Calculated properties

## monoclinic P$_{2}$S$_{3}$ (space group #12)
PBE+D3(BJ) results
E$_{f}$: -0.15 eV per atom
experimental value: P2S3 (phase not stated): formation enthalpy = -19.2 kcal/mol (relative to white phosphorus)

## trigonal TaWN$_{2}$ (space group #156), (11$\bar{2}$0) face, 6.1 Å thick
PET-OMat-S (machine-learned potential) results
surface energy per unit area: 0.99 J/m^2

## tetragonal BaCaTiO$_{4}$ (space group #107)
SevenNet-l3i5 (machine-learned potential) results
mean atomic volume: 14.4 Å³ per atom

## SnGeCSi2 (space group Cm)
DFT (LDA) results
remark: doubtful: it includes the strain energy of another functional's geometry
E$_{f}$: 0.38 eV per atom

## orthorhombic LiCaN (space group #62)
DFT (r2SCAN) results
computed bandgap energy: 1.90 eV

## trigonal ordered Mg$_{0.5}$Zn$_{0.5}$S$_{0.5}$Se$_{0.5}$ (space group #156), (11$\bar{2}$0) face, 6.0 Å thick
DFT (r2SCAN) results
mean nearest-neighbour distance: 2.365 angstrom
z$_{max}$ − z$_{min}$ of the slab's atomic positions: 4.532 angstrom
minimum atomic pair distance r$_{min}$: 2.244 angstrom

## tetragonal MgZnBiSbN$_{4}$ (space group #119)
revPBE results
remark: doubtful: the cell and its end members may not have kept one structure
mixing energy relative to Mg$_{2}$BiSbN$_{4}$ and Zn$_{2}$BiSbN$_{4}$ in the I$\bar{4}$m2 structure: -3.316 meV per atom

## trigonal Bi$_{2}$Sb$_{4}$Te$_{9}$ (space group #164)
PET-OMAD-S+D3(BJ) (machine-learned potential) results
single-crystal elastic constant C44: 38.64 GPa
VRH Poisson's ratio: 0.308

## LiOH, Vac$_\text{Li}$[0] in a sheet, supercell of 24 atoms
DFT-PBE results
IP: 5.35 eV

## orthorhombic CoNiAs$_{2}$ (space group #58), (001) face, 5.4 Å thick
DFT-PBEsol results
density of states within about 0.4 eV of the Fermi energy: 0.822 states/eV per atom

## monoclinic ordered InSe$_{0.75}$S$_{0.25}$ (space group #12), nanosheet, 2 ML
r2SCAN+D3(BJ) results
IP: 5.99 eV

## monoclinic ordered Hf$_{0.5}$Zr$_{0.5}$SSe (space group #8), nanosheet, 1-layer slab
PBE+D3(BJ) results
orientationally averaged effective hole mass (harmonic average): 0.203 m₀

## CaMgAsBr (space group Pmm2), Te substituting for As, 1 in 8
PW91 results
remark: doubtful: it includes the strain energy of another functional's geometry
ΔE$_{sub}$: 0.07 eV

## Sn2Ge6TeSSe6 (space group Cm)
rVV10 results
E$_{f}$: -0.29 eV per atom

## Pd7Se2 (space group P21/c), (010) surface, 8.0 Å film
DFT (r2SCAN) results
electron work function: 4.97 eV

## Mo$_{3}$S$_{4}$Se$_{2}$, nanosheet
DFT (LDA) results
remark: doubtful
electron affinity: 4.43 eV

## hexagonal ordered Ta$_{0.5}$Nb$_{0.5}$P (space group #187), (11$\bar{2}$0) face, 5.0 Å thick
DFT-PBE results
computed bandgap energy: 0.00 eV

## orthorhombic Hf$_{2}$TiSnO$_{8}$ (space group #71)
DFT-PBEsol results
mixing energy relative to HfTiO$_{4}$ and HfSnO$_{4}$ in the Cmmm structure: 17.02 meV per atom
orientationally averaged effective hole mass (harmonic average): 1.842 m₀

## trigonal ordered In$_{0.5}$Ga$_{0.5}$S$_{0.5}$Se$_{0.5}$ (space group #156), nanosheet, 1-layer slab
r2SCAN+D3(BJ) results
remark: doubtful
electron affinity: 4.34 eV

## trigonal ordered Cd$_{0.5}$Hg$_{0.5}$Se$_{0.5}$Te$_{0.5}$ (space group #156), (11$\bar{2}$0) face, 9.1 Å thick
PBEsol+D3(BJ) results
electron affinity: 4.09 eV

## C49 ZrSi$_{2}$, (001) face, 5.5 Å thick
DFT (r2SCAN) results
electron work function: 4.31 eV
experimental value: ZrSi2 (Cmcm): work function = 3.9 eV (approximate mid-value of reported values)

## MgO, (001) face, 8.4 Å thick
DFT-PBE results
remark: doubtful: it includes the strain energy of another functional's geometry
surface energy per unit area: 0.84 J/m^2
experimental value: surface energy = 1.2 J/m² ((001) face, extrapolated to 0 K)

## chalcopyrite CuInSe2 (space group I-42d), (110) surface, 6.1 Å film
DFT-PBE results
IP: 4.91 eV
experimental value: CuInSe2 (I-42d): ionisation energy = 5.65 eV (single crystal, (011) face, photoelectron spectroscopy)

## MnP, (100)-cut slab, ≈10 Å thick, P → B substitution at the outermost P sites
DFT-PBEsol results
electron work function: 4.98 eV

## Sb2S3 (space group R-3m), sheet, 1 layer
PBE+D3(BJ) results
electron affinity: 5.06 eV

## orthorhombic BaZn$_{2}$As$_{2}$ (space group #62), (010) face, 4.2 Å thick
DFT (LDA) results
electron affinity: 3.13 eV

## rock-salt LuBi (space group Fm-3m), (001) surface, 9.3 Å film
DFT-PBEsol results
remark: doubtful
density of states within about 0.2 eV of the Fermi energy: 0.134 states/eV per atom

## cubic LuYOsAg (space group #216)
DFT-PBEsol results
mean atomic volume: 19.9 Å³ per atom

## orthorhombic Hf$_{2}$TiNbN$_{4}$ (space group #47)
DFT-PBEsol results
density of states within about 0.4 eV of the Fermi energy: 0.398 states/eV per atom

## orthorhombic CrI$_{2}$ (space group #36), nanosheet, 1-layer slab
DFT (LDA) results
remark: doubtful: it relaxed to a cell whose proportions differ from the given one's by over 8%
cleaving energy: 0.23 J/m^2

## Co2B, (101) film, about 8 Å thick
DFT-PBEsol results
density of states within about 0.2 eV of the Fermi energy: 1.208 states/eV per atom
spin polarization ratio near the Fermi energy: -57.51 %
maximum local spin moment: 1.218 Bohr magnetons

## GeSiO4 (space group Cmmm), (100) surface, 15.2 Å film
WC results
remark: doubtful: it includes the strain energy of another functional's geometry
surface energy per unit area: 1.47 J/m^2